Calculated properties

compound; symmetry; case; method; remark; result; experimental value
Au5Cu4Ga2; C2/m; -; PET-OMat-S (machine-learned potential); -; compression modulus 120 GPa; -
ordered Sr0.75Ca0.25O; Cmmm; S replacing O (SO) (next to 2 Ca and 4 Sr), 1/16 substitution; hybrid DFT (HSE06); -; substitutional energy 2.20 eV; -
B20 MnGe; -; -; N12; -; magnetization M 0.74 μ_B/atom; saturation moment per atom 1 μB (cubic B20 (FeSi type), ceramic, high-field magnetisation)
anticotunnite Mg2Si (001); -; 12.0 Å thick; DFT (r2SCAN); -; mean density of states in a window of roughly ±0.2 eV centred on E_F 0.153 states/eV per atom; -
Hf2ZrC2N; P3m1; B replacing C (BC) (next to 6 Hf), B doping level: 25%; DFT (r2SCAN); -; mean density of states in a window of roughly ±0.4 eV centred on E_F 0.220 states/eV per atom; -
ZrAg5; C2/m; -; EAM (force field); -; compression modulus 95 GPa; -
LaYTl2S4; P2/m; neutral La-on-Tl antisite defect (LaTl) (site 1 of 2), 32-atom supercell, elemental reference states; DFT (LDA); doubtful: it includes the strain energy of another functional's geometry; energy of formation -1.10 eV; -
CdSnHg2Se4; Pmn2_1; -; DFT-PBEsol; doubtful; harmonic mean of the directional hole effective masses 0.798 m_0; -
Pd8Cu2In; C2/m; (001) surface, 11.8 Å film; r2SCAN+rVV10; doubtful: it includes the strain energy of another functional's geometry; surface energy γ 2.14 J/m²; -
BaRhAl6; P4/mmm; -; DFT (r2SCAN); -; mean density of states in a window of roughly ±0.4 eV centred on E_F 0.363 states/eV per atom; -
ordered In0.6Al0.4P0.8Sb0.2; Cm; neutral In vacancy (VIn) (site 3 of 3), 30-atom supercell; hybrid DFT (HSE06); doubtful; "theoretical largest energy gap near the Fermi level 0.636 eV; total magnetization of the cell 1 μ_B"; -
LaIr2GaGe; P4/nmm; (100) surface, 8.4 Å film; DFT-PBEsol; -; surface energy γ 1.52 J/m²; -